Simulation summary

r²SCAN gives the (0 1 2̄) facet of Mg₄ZrTi₅O₁₆ (P1) a surface energy per unit area of 1.16 J/m^2. r²SCAN+U predicts that Ca24Co5InO36 (P-3) (remark: the magnetic order is undecided) has a net magnetic moment μ of 0.06 μ_B/atom. r²SCAN+rVV10 predicts that Sr4Hf3TiO12 (Im-3m) has a net magnetic moment μ of 0.00 μ_B/atom. r²SCAN gives Mn₂FePb₃ (Cmmm) a bulk modulus B0 of 56 GPa. r²SCAN+DMFT at 600 K, paramagnetic gives Sr2Ir3O8 (C2/m) (double counting: following, kelvin: 600) a PM-state E_gap (DMFT) of 0.0 eV. r²SCAN predicts that the (1 0 1) facet of Sr₂Au₃Ge₅ (Ibam) has a surface energy per unit area of 0.59 J/m^2. PBEsol gives Sc₃AsTe₂ (R3̄m) a volume per atom of 22.8 Å^3/atom. r²SCAN predicts that the (110) surface of Be8Cd8Ge16BiP31 (P1) (remark: may be polar) has a surface energy per unit area of 0.84 J/m^2. HSE06 gives MoSeS (P3̄m1) a theoretical bandgap energy of 1.21 eV. In experiments on MoSeS (P3m1), the band gap is 1.96 eV (film, 1 layer, 13 K, scanning tunnelling spectroscopy). PBEsol predicts that the (310) surface of Sc5GeTe4 (I4/m) has a surface energy per unit area of 0.52 J/m^2. HSE06 gives LaCO (C2/m) a Nv*K* (electrons, HSE06) of 3.3, a minimum eigenvalue of the electron effective mass tensor at the HSE06 level of 0.59 m_e, a HSE06 electron effective mass along the heaviest direction of 20.73 m_e, a min[E_CB2(k) − E_CB1(k)] for k near the CBM (HSE06) of 0.81 eV, an assured n-type complexity factor calculated with the HSE06 hybrid functional of 2.9 and an assured DOS mass md* for electrons from HSE06 of 2.84 m_e. r²SCAN predicts that MgNbFe₄ (F4̄3m) has a maximum magnetic moment on an individual atom of 2.35 Bohr magnetons, a magnetization of 1.03 T and a Fermi-level spin polarization magnitude of 41 %.